MACE-MPA-0 (machine-learned potential) gives hexagonal TaNaO₂ [P6₃/mmc] a volume of 11.0 Å³ per atom.

r2SCAN+rVV10 predicts that tetragonal VAgBaRbSe₄ [I4̄] has a volume of 29.2 Å³ per atom.

HSE06 gives naquite (iron monosilicide) ((001) in-plane biaxial strain of +2%) a volume of 10.8 Å³ per atom.

HSE06 predicts that SrAuGa3 [I4mm] has a volume of 21.4 Å³ per atom.

Measurements on CaCl2 (Pnnm) find a volume of 28.09 Å³/atom (diffraction). PET-MAD-S 1.6+D3(BJ) (machine-learned potential) predicts that rhombohedral calcium dichloride (CaCl₂) [R3̄m] has a volume of 27.5 Å³ per atom.

r2SCAN gives orthorhombic Hg₂Cd₃S₂Te₃ [Imm2] a volume of 31.0 Å³ per atom.

r2SCAN+D3(BJ) gives trigonal TeBiI [P3m1] a volume of 38.6 Å³ per atom.

PET-OMAD-S (machine-learned potential) gives monoclinic Sn₂Pb₂S₃Se [Cm] a volume of 25.3 Å³ per atom.

PBEsol predicts that orthorhombic SnCaSrO₄ [Pmc2₁] has a volume of 13.8 Å³ per atom.

PBEsol gives trigonal AlIn₂P₂As [P3m1] a volume of 24.5 Å³ per atom.

PBEsol predicts that monoclinic AuYBaTe₃ [P2₁/m] has a volume of 31.7 Å³ per atom.

Experimentally, unstrained PbTiO3 (P4mm) has a volume of 12.62 Å³/atom (298 K, diffraction). r2SCAN+SOC gives monoclinic lead(II) titanate (PbTiO₃) [P2₁/m] ((100) in-plane biaxial strain of +3%) a volume of 15.8 Å³ per atom.